[r²SCAN+rVV10] barium titanium oxide (BaTiO₃) [No. 38]: volume = 12.8 Å³/atom; vs measured: volume 12.87 Å³/atom (diffraction)
[r2SCAN] MgTeO₄(001) [No. 14]: surface energy σ = 1.16 J m⁻²
[r2SCAN] Ba₂UO₃N [No. 71]: theoretical density = 7.36 g/cm^3, energy relative to competing phases = -28 meV atom⁻¹, cohesive energy (E_coh) = 6.11 eV/atom
[r2SCAN] SrCuF₄ [No. 140]: elongation of the Wulff polyhedron = 1, flatness of the Wulff construction = 1.11, Wulff area ratio A_{hkl}/A_total for the dominant form = 30 %, surface energy weighted by Wulff facet area fractions = 0.61 J m⁻², ΔEf (5 nm particle) = -2.986 eV/atom, sphericity of the Wulff shape = 0.93
[r2SCAN] Pd₉Si₂ [No. 62], interstitial N (Nᵢ): binding energy (BE) of one additional N atom = -1.95 eV, change in cell volume induced by one extra nitrogen atom = 8.3 Å³, M_tot(host cell + one N atom) − M_tot(host cell) = 0.00 μB
[r²SCAN+rVV10] TlLa₅Se₈ [No. 82]: net magnetic moment μ = 0.00 μ_B/atom
[HSE06] Ga2SeS [P-3m1]: theoretical direct gap Eg^dir = 2.27 eV
[r²SCAN+rVV10] Ca₂LaIr [No. 62]: theoretical density = 5.66 g/cm^3, energy relative to competing phases = 24 meV atom⁻¹, cohesive energy (E_coh) = 4.44 eV/atom, total DOS at the Fermi energy = 0.59 per eV per atom
[r2SCAN] KNaMg₃O₄ [No. 2]: bulk modulus K = 82 GPa
[RPBE] Pd₁₃Sn₂ [No. 2]: energy of hydrogen adsorption with the revised Perdew–Burke–Ernzerhof (RPBE) functional = -0.45 eV
[r2SCAN] Ag2Ga2SeS3 [C2]: net magnetic moment μ = 0.00 μ_B/atom
[r²SCAN+rVV10] CoZn4 [I4/m]: net magnetic moment μ = 0.20 μ_B/atom
[r²SCAN+rVV10] In2TiO5 [Pnma]: bulk modulus K = 188 GPa
[PBEsol] Nb₂CP(101̄2) [No. 194]: surface energy σ = 2.37 J m⁻²
[r2SCAN] cadmium hafnate (CdHfO₃) [No. 62], neutral missing O atom (V_O), μ_O at the O-rich limit: E_f = 4.98 eV
[r²SCAN+rVV10] Mg₇Tl₅ [No. 65]: formation energy from the elements = -0.03 eV/atom
[derived from HSE06, and from the study of self-trapping (r²SCAN, with the carrier's self-interaction removed), with any spin-orbit correction] NaBi3O4I2 [Amm2]: theoretical energy gap, corrected for any spin-orbit coupling, minus the depth of the self-trapped hole (STH) state measured from the VBM = 1.24 eV
[r2SCAN] CaPtP [I41md]: bulk modulus K = 109 GPa
[the study of a defect (r²SCAN, against HSE06's band edges)] GaAl₇O₁₂ [No. 148], Co on the Ga site (Co_Ga): defect formation energy at mid-gap under the most favorable growth conditions = 0.18 eV
[QSGW] lead metatantalate (PbTa₂O₆) [No. 62]: lowest direct quasiparticle bandgap at the QSGW level = 5.16 eV
[r2SCAN] Sc2Mg3Ru [P4/mmm]: volume = 20.9 Å³/atom
[r2SCAN] Y₂Ni₅B₄(110) [No. 12], spin polarisation off: surface energy σ = 1.81 J m⁻²
[r2SCAN] YCoSi₂(110) [No. 63], spin polarisation off: surface energy σ = 1.65 J m⁻²
[TASK] cadmium metagermanate (CdGeO₃) [No. 15]: theoretical band gap = 3.22 eV